{"formula": "monoclinic Li2In2STe3", "sg": "C2, No. 5", "case": "neutral tellurium monovacancy (VTe) (site 2 of 2), 32-atom host supercell", "xc": "AK13", "calculated maximum gap around the Fermi energy [eV]": 1.740, "calculated energy of the lowest unoccupied state relative to the highest occupied state [eV]": 1.740}
{"formula": "monoclinic potassium calcium tin oxide (K2CaSnO4)", "sg": "P2/m, No. 10", "case": "neutral calcium on the potassium site (CaK) (site 2 of 2), 32-atom host supercell", "xc": "LMBJ", "calculated maximum gap around the Fermi energy [eV]": 4.007, "calculated energy of the lowest unoccupied state relative to the highest occupied state [eV]": 0.000}
{"formula": "rhombohedral sodium scandium sulfide (NaScS2)", "sg": "R-3m, No. 166", "xc": "HISS", "calculated maximum gap around the Fermi energy [eV]": 3.252, "calculated energy of the lowest unoccupied state relative to the highest occupied state [eV]": 3.252}
{"formula": "trigonal magnesium chromium fluoride (MgCrF6)", "sg": "P312, No. 149", "case": "neutral chromium interstitial (Cr(i)), 24-atom host supercell", "xc": "r²SCAN", "calculated maximum gap around the Fermi energy [eV]": 2.218, "calculated energy of the lowest unoccupied state relative to the highest occupied state [eV]": 2.218}
{"formula": "monoclinic H6AlO4I", "sg": "C2/c, No. 15", "xc": "HSE", "calculated maximum gap around the Fermi energy [eV]": 5.375, "calculated energy of the lowest unoccupied state relative to the highest occupied state [eV]": 5.375}
{"formula": "Hf3TiSe8", "case": "neutral Se vacancy (site 4 of 4) in a sheet, 36-atom cell", "xc": "HSE", "calculated maximum gap around the Fermi energy [eV]": 1.341, "calculated energy of the lowest unoccupied state relative to the highest occupied state [eV]": 0.000}
{"formula": "monoclinic SrO6Br2", "sg": "Cc, No. 9", "case": "nitrogen on the oxygen site (NO) (site 6 of 6), substituted fraction x = 1/24", "xc": "GGA-PBEsol", "calculated maximum gap around the Fermi energy [eV]": 2.361, "calculated energy of the lowest unoccupied state relative to the highest occupied state [eV]": 0.896}
{"formula": "tetragonal cesium sodium magnesium antimonide (CsNaMg2Sb2)", "sg": "P4mm, No. 99", "case": "neutral sodium monovacancy (VNa), 24-atom host supercell", "xc": "mBEEF", "calculated maximum gap around the Fermi energy [eV]": 1.312, "calculated energy of the lowest unoccupied state relative to the highest occupied state [eV]": 0.000}
{"formula": "CrMoF6", "sg": "R-3", "xc": "GAM", "remark": "doubtful", "calculated maximum gap around the Fermi energy [eV]": 0.998}
{"formula": "β-NaFeO2-type magnesium silicon nitride", "case": "ruthenium on the silicon site (RuSi), substituted fraction x = 1/8", "expt.": "undoped MgSiN2 (wurtzite-type superstructure, orthorhombic, Pna21): band gap 5.6 eV (powder, X-ray absorption and emission spectroscopy)", "xc": "GGA-PBEsol", "remark": "doubtful", "calculated maximum gap around the Fermi energy [eV]": 1.491}
{"formula": "orthorhombic Ga5NPAs3", "sg": "Imm2, No. 44", "case": "carbon on the nitrogen site (CN), substituted fraction x = 1/5", "xc": "HSE", "calculated maximum gap around the Fermi energy [eV]": 0.851, "calculated energy of the lowest unoccupied state relative to the highest occupied state [eV]": 0.000}
{"formula": "Cs2NaScH6", "sg": "Fm-3m", "case": "neutral Na-on-Sc antisite, 40-atom cell", "xc": "r²SCAN", "calculated maximum gap around the Fermi energy [eV]": 2.715, "calculated energy of the lowest unoccupied state relative to the highest occupied state [eV]": 0.217}
{"formula": "orthorhombic calcium vanadium nitride (Ca2VN3)", "sg": "Cmc21, No. 36", "case": "neutral nitrogen monovacancy (v(N)) (5-fold site), 36-atom host supercell", "xc": "r²SCAN+rVV10", "calculated maximum gap around the Fermi energy [eV]": 0.787, "calculated energy of the lowest unoccupied state relative to the highest occupied state [eV]": 0.378}
{"formula": "lithium zinc chloride (LiZnCl3)", "case": "2D sheet", "xc": "HSE", "calculated maximum gap around the Fermi energy [eV]": 6.266, "calculated energy of the lowest unoccupied state relative to the highest occupied state [eV]": 6.266}
{"formula": "GaSb (gallium antimonide)", "case": "silver on the gallium site (AgGa), x_Ag = 3.7%", "expt.": "undoped GaSb (ZnS type, F-43m): band gap 0.7 eV (298 K)", "xc": "HSE", "remark": "doubtful: the moment doesn't fit the electron count, so bands are partly filled on this k-mesh", "calculated maximum gap around the Fermi energy [eV]": 0.358, "calculated energy of the lowest unoccupied state relative to the highest occupied state [eV]": 0.000, "total spin moment ms of the cell [Bohr magnetons]": 1.25, "maximum local spin moment [Bohr magnetons]": 0.129}
{"formula": "Cu3Nb2O8", "sg": "P-1", "expt.": "Cu3Nb2O8 (P-1): band gap 2.5 eV (film, 145 nm, 295 K, UV-vis absorption edge)", "xc": "PBE0", "remark": "not the ground state; doubtful", "calculated maximum gap around the Fermi energy [eV]": 3.680}